PbTiSe3 in P-1 by PET-MAD-S 1.6 (machine-learned potential) -> mean atomic volume 26.2 Å³ per atom
ZnGaAlSeS2Te in P1 by HSE06 -> mean atomic volume 24.4 Å³ per atom
Na2CdOTe in P4/mmm by GGA-PBEsol -> mean atomic volume 19.2 Å³ per atom
SrO in P63/mmc by rigid-ion Morse (force field) -> mean atomic volume 21.0 Å³ per atom [measured: SrO (Fm-3m): volume 17.18 Å³/atom (diffraction)]
Zn2Al3InO8 in R-3m by MACE-MPA-0 (machine-learned potential) -> mean atomic volume 10.7 Å³ per atom
CuZnAs in P63mc, biaxially strained by +1.6% in the (11-20) plane by r²SCAN -> mean atomic volume 18.1 Å³ per atom
ordered Sn0.5Ge2.5C in Cmm2, at 6 GPa by HSE06 (remark: doubtful: the cell's symmetry or starting geometry may have kept it from a lower structure) -> mean atomic volume 16.9 Å³ per atom
BaLaCd2Zn2 in P-3m1 by mBEEF -> mean atomic volume 28.4 Å³ per atom